Simulation summary

[r2SCAN] magnesium zinc chromium nitride MgZn2CrN4 (Pmn2_1, No. 31): bulk over shear modulus = 2.41, longitudinal sound speed = 7.18 km/s, transverse sound speed = 3.71 km/s, mean sound speed = 4.15 km/s, Debye temperature = 548 K, minimum lattice thermal conductivity = 1.6 W/(m K)
[r2SCAN] Ce-Pt-Al compound CePtAl2 (Cmcm, No. 63) (remark: metallic, and in good metals electrons carry most of the heat): bulk over shear modulus = 1.84, longitudinal sound speed = 4.30 km/s, transverse sound speed = 2.41 km/s, mean sound speed = 2.68 km/s, Debye temperature = 291 K, minimum lattice thermal conductivity = 0.67 W/(m K)
[r2SCAN] scheelite-type europium orthovanadate: bulk over shear modulus = 2.36, longitudinal sound speed = 6.01 km/s, transverse sound speed = 3.13 km/s, mean sound speed = 3.50 km/s, Debye temperature = 451 K, minimum lattice thermal conductivity = 1.3 W/(m K)
[r2SCAN] Pd-Pt-Cu compound Pd4Pt3Cu2 (C2/m, No. 12) (remark: metallic, and in good metals electrons carry most of the heat): bulk over shear modulus = 3.33, longitudinal sound speed = 4.47 km/s, transverse sound speed = 2.07 km/s, mean sound speed = 2.33 km/s, Debye temperature = 286 K, minimum lattice thermal conductivity = 0.81 W/(m K)
[r2SCAN] hafnium zirconium nickel arsenide HfZrNiAs (P2_1/m, No. 11) (remark: metallic, and in good metals electrons carry most of the heat): bulk over shear modulus = 1.75, longitudinal sound speed = 5.35 km/s, transverse sound speed = 3.04 km/s, mean sound speed = 3.38 km/s, Debye temperature = 389 K, minimum lattice thermal conductivity = 0.95 W/(m K)
[r2SCAN+rVV10] BaSrZnP2 (Cmc21): bulk over shear modulus = 1.71, longitudinal sound speed = 4.44 km/s, transverse sound speed = 2.55 km/s, mean sound speed = 2.83 km/s, Debye temperature = 282 K, minimum lattice thermal conductivity = 0.60 W/(m K)
[r2SCAN] Ti4SiB (P4/mcc, No. 124) (remark: metallic, and in good metals electrons carry most of the heat): bulk over shear modulus = 1.47, longitudinal sound speed = 8.14 km/s, transverse sound speed = 4.86 km/s, mean sound speed = 5.38 km/s, Debye temperature = 664 K, minimum lattice thermal conductivity = 1.7 W/(m K)
[r2SCAN+rVV10] ordered Zr0.5Ti0.5Bi2 (I422, No. 97) (remark: metallic, and in good metals electrons carry most of the heat): bulk over shear modulus = 2.10, longitudinal sound speed = 3.54 km/s, transverse sound speed = 1.91 km/s, mean sound speed = 2.13 km/s, Debye temperature = 217 K, minimum lattice thermal conductivity = 0.48 W/(m K)
[r2SCAN] Ti-Ta-Mo compound TiTa3Mo4 (P4/mmm, No. 123) (remark: metallic, and in good metals electrons carry most of the heat): bulk over shear modulus = 4.16, longitudinal sound speed = 4.88 km/s, transverse sound speed = 2.08 km/s, mean sound speed = 2.35 km/s, Debye temperature = 276 K, minimum lattice thermal conductivity = 0.78 W/(m K)
[r2SCAN+U] barium chromium niobium oxide Ba2CrNbO6 (P6_3/mmc, No. 194): bulk over shear modulus = 1.63, longitudinal sound speed = 6.54 km/s, transverse sound speed = 3.79 km/s, mean sound speed = 4.21 km/s, Debye temperature = 527 K, minimum lattice thermal conductivity = 1.4 W/(m K)
[r2SCAN] CsPdH2 (Cmcm) (remark: metallic, and in good metals electrons carry most of the heat): bulk over shear modulus = 3.24, longitudinal sound speed = 2.57 km/s, transverse sound speed = 1.20 km/s, mean sound speed = 1.35 km/s, Debye temperature = 143 K, minimum lattice thermal conductivity = 0.35 W/(m K)
[r2SCAN] Ti6CON (P4_2nm, No. 102) (remark: metallic, and in good metals electrons carry most of the heat): bulk over shear modulus = 1.90, longitudinal sound speed = 8.41 km/s, transverse sound speed = 4.68 km/s, mean sound speed = 5.21 km/s, Debye temperature = 668 K, minimum lattice thermal conductivity = 1.8 W/(m K)
[r2SCAN+rVV10] La6Sn2NF (Fm-3m, No. 225) (remark: metallic, and in good metals electrons carry most of the heat): bulk over shear modulus = 1.96, longitudinal sound speed = 4.06 km/s, transverse sound speed = 2.24 km/s, mean sound speed = 2.49 km/s, Debye temperature = 250 K, minimum lattice thermal conductivity = 0.54 W/(m K)
[r2SCAN] yttrium disulfide (YS2) (C2/m, No. 12): bulk over shear modulus = 2.31, longitudinal sound speed = 5.70 km/s, transverse sound speed = 2.99 km/s, mean sound speed = 3.34 km/s, Debye temperature = 350 K, minimum lattice thermal conductivity = 0.80 W/(m K)
[r2SCAN+rVV10] titanium tin sulfide TiSnS4 (C2/m, No. 12): bulk over shear modulus = 1.62, longitudinal sound speed = 4.19 km/s, transverse sound speed = 2.44 km/s, mean sound speed = 2.70 km/s, Debye temperature = 289 K, minimum lattice thermal conductivity = 0.65 W/(m K)
[r2SCAN] zirconium ruthenium oxide Zr6RuO (P-1, No. 2) (remark: metallic, and in good metals electrons carry most of the heat): bulk over shear modulus = 1.97, longitudinal sound speed = 5.48 km/s, transverse sound speed = 3.01 km/s, mean sound speed = 3.36 km/s, Debye temperature = 373 K, minimum lattice thermal conductivity = 0.89 W/(m K)
[r2SCAN] strontium silver oxide Sr3Ag2O5 (Immm, No. 71): bulk over shear modulus = 1.97, longitudinal sound speed = 5.27 km/s, transverse sound speed = 2.90 km/s, mean sound speed = 3.23 km/s, Debye temperature = 387 K, minimum lattice thermal conductivity = 1.0 W/(m K)
[r2SCAN] YPd2Ag (P4/mmm) (remark: metallic, and in good metals electrons carry most of the heat): bulk over shear modulus = 4.01, longitudinal sound speed = 4.07 km/s, transverse sound speed = 1.76 km/s, mean sound speed = 1.99 km/s, Debye temperature = 227 K, minimum lattice thermal conductivity = 0.62 W/(m K)
[r2SCAN+U] Ga2AlCrO6 (R3): bulk over shear modulus = 1.97, longitudinal sound speed = 8.50 km/s, transverse sound speed = 4.68 km/s, mean sound speed = 5.21 km/s, Debye temperature = 736 K, minimum lattice thermal conductivity = 2.2 W/(m K)
[r2SCAN] Sc-Pd-Ag compound Sc8PdAg2 (C2/m, No. 12) (remark: metallic, and in good metals electrons carry most of the heat): bulk over shear modulus = 2.18, longitudinal sound speed = 5.03 km/s, transverse sound speed = 2.69 km/s, mean sound speed = 3.00 km/s, Debye temperature = 320 K, minimum lattice thermal conductivity = 0.74 W/(m K)
[r2SCAN+rVV10] Tb5Br8 (C2/m) (remark: metallic, and in good metals electrons carry most of the heat): bulk over shear modulus = 1.75, longitudinal sound speed = 2.75 km/s, transverse sound speed = 1.57 km/s, mean sound speed = 1.74 km/s, Debye temperature = 166 K, minimum lattice thermal conductivity = 0.34 W/(m K)
[r2SCAN] BaAg(CO3)2 (C2/c, No. 15): bulk over shear modulus = 2.69, longitudinal sound speed = 4.28 km/s, transverse sound speed = 2.13 km/s, mean sound speed = 2.39 km/s, Debye temperature = 304 K, minimum lattice thermal conductivity = 0.86 W/(m K)
[r2SCAN] fcc samarium (remark: metallic, and in good metals electrons carry most of the heat): bulk over shear modulus = 1.92, longitudinal sound speed = 2.88 km/s, transverse sound speed = 1.60 km/s, mean sound speed = 1.78 km/s, Debye temperature = 164 K, minimum lattice thermal conductivity = 0.32 W/(m K); vs experiment: Sm (R-3m): longitudinal speed of sound 2.875 km/s (293 K), transverse speed of sound 1.618 km/s (293 K), Debye temperature 169 K (compiled low-temperature limit)
[r2SCAN] AgCrTiS4 (Cm): bulk over shear modulus = 2.79, longitudinal sound speed = 4.59 km/s, transverse sound speed = 2.26 km/s, mean sound speed = 2.54 km/s, Debye temperature = 284 K, minimum lattice thermal conductivity = 0.71 W/(m K)